First-principles data

Calculations on a (001)-oriented film of BaSr (about 10 Å thick, with La for the outermost Sr) with PBEsol+SOC yield a workfunction of 2.4 eV.
With DFT (PBEsol), we obtain for BaCuCrAs₂ (space group No. 119) (remark: without LO-TO splitting) a top zone-centre optical mode of 262 1/cm.
With hybrid DFT (HSE06), we obtain for NiPdAuZn₃ (space group No. 139) a formation energy of -0.4 eV per atom.
With hybrid DFT (HSE06), we obtain for BaCa2Ti2H14 (space group I4/mmm) a lattice parameter a of 5.192 Å and a lattice parameter c of 13.59 Å.
With optB88-vdW, we obtain for neutral As on the S site (site 1 of 2) in Y₆BiAs₂S₃ (space group No. 2) (36-atom cell, from the pure elements) (remark: doubtful: it includes the strain energy of another functional's geometry) a formation enthalpy of 1.2 eV.
With WC, we obtain for CsAgF₃ (space group No. 140) a density of states within about 0.4 eV of the Fermi energy of 0.254 states/eV per atom.
Calculations on the (010) facet of GaAlAsSb (space group No. 8) (8.0 Å film) with MS1 yield a workfunction of 4.6 eV.
Calculations on Sr₂YTaO₆ (space group No. 87) with hybrid DFT (HSE06) yield a mean atomic volume of 14 Å^3/atom. Measurements on Sr2YTaO6 (P21/c) find a volume of 14.04 Å³/atom (293 K, diffraction).
With DFT (r2SCAN), we obtain for the (100) facet of TiGeO₄ (space group No. 119) (3.7 Å film) a surface energy σ of 0.7 J/m².
Calculations on TiCu₂Al (space group No. 194) with EAM (force field) yield a bulk modulus K of 78 GPa.
With SevenNet-l3i5 (machine-learned potential), we obtain for Ru on the Ir site in IrSn (space group No. 164) (1 in 18) a substitution energy E_sub of 0.5 eV.
Calculations on the (0001) facet of Ni₃AuBi₈ (space group No. 148) (11.2 Å film) with HISS yield a calculated band gap of 0.0 eV.
With hybrid DFT (HSE06), we obtain for the (11-20) facet of CsICl₆ (space group No. 166) (10.0 Å film) a calculated band gap of 3.1 eV.
With DFT (r2SCAN), we obtain for Mo on the Ta site (site 2 of 2) in SrTa₄O₁₁ (space group No. 182) (1 in 8) a substitution energy E_sub of 4.0 eV.
With GAM, we obtain for the (10-10) facet of LaNi₂In (space group No. 194) (11.5 Å film) a workfunction of 3.2 eV.
Calculations on Ru3Pt3Ag4Cu4 (space group P-1) with HSEsol yield a calculated band gap of 0.0 eV.